Simulation summary

According to PBE, α-Co (remark: without LO-TO splitting) has a highest zone-center phonon frequency of 233 cm⁻¹.
According to PET-OMAD-S (machine-learned potential), Sc$_{4}$In$_{3}$N$_{7}$ (R3m) has a lowest optical phonon at the zone centre (negative if imaginary) of 65.91 cm⁻¹.
At the r²SCAN level, AgZn$_{2}$GaS$_{4}$ (Pmn2$_{1}$) shows a density of 4.418 g/cm³, a mean distance to the nearest neighbour of 2.322 Å, a lattice constant a of 7.797 Å, a lattice constant b of 6.618 Å, a lattice constant c of 6.361 Å and a mean distance from the Zn site to its 4 nearest neighbours of 2.342 Å.
At the PBE+U level, CoTeO$_{3}$ (Pnma) shows a volume of 12.3 Å³ per atom.
At the PBEsol level, CrReS$_{4}$ (P2/m) shows a density of states within about 0.2 eV of the Fermi level of 0.373 states/eV per atom.
At the PBE level, PtNi$_{3}$Ge$_{2}$Si$_{2}$ (Pm) shows a density of states within about 0.2 eV of the Fermi level of 0.297 states/eV per atom.
At the TPSS level, Hf$_{4}$VCN$_{4}$ (R3m) (on the lattice of Hf4ZrCN4) shows a net magnetic moment of 0.18 μB per atom.
At the PBEsol level, an isolated sheet of GeS shows a lattice constant a of 3.737 Å, a mean distance to the nearest neighbour of 2.375 Å and a height between the outermost atoms of 2.420 Å.
At the GFN1-xTB (tight binding) level, ZrGeSi$_{4}$N$_{8}$ (I$\bar{4}$) shows a bulk modulus of 178 GPa.
According to PBE, In$_{3}$GaO$_{6}$ (R3) (-1.2% uniaxial strain along [0001]) has a lattice constant a of 5.457 Å, a lattice constant c of 14.23 Å, a density of 6.924 g/cm³, a mean distance to the nearest neighbour of 2.070 Å, a shortest distance from O to its first shell of neighbours of 1.992 Å and a longest distance from O to its first shell of neighbours of 2.299 Å.
At the vdW-DF-cx level, TiGa$_{3}$O$_{6}$ (R3) shows a formation energy of -2.20 eV per atom.
According to PBE+U, V$_{2}$Co$_{2}$O$_{3}$F$_{9}$ (C2) has a net magnetic moment of 0.44 μB per atom.
At the r2SCAN+D3(BJ) level, AsSI (Pnma) (-1% biaxial strain in the (001) plane) shows an energy relative to the unstrained cell of 0.971 meV/atom and a mean in-plane stress, positive in tension of -0.538 GPa.
At the r²SCAN level, an isolated sheet of CdF$_{2}$ (+3.2% uniaxial strain along a shortest lattice vector, other dimensions held) (remark: doubtful) shows a hole mass (harmonic mean over directions) of 2.200 m_e.
At the r²SCAN level, B2 CoFe shows a volume of 11.4 Å³ per atom. In experiments on it, the volume is 11.66 Å³/atom (diffraction).
At the MACE-MPA-0 (machine-learned potential) level, Ba$_{2}$TiPbO$_{6}$ (Amm2) shows a shear modulus (Hill average) of 48.27 GPa and a Young's modulus (Hill average) of 121.6 GPa.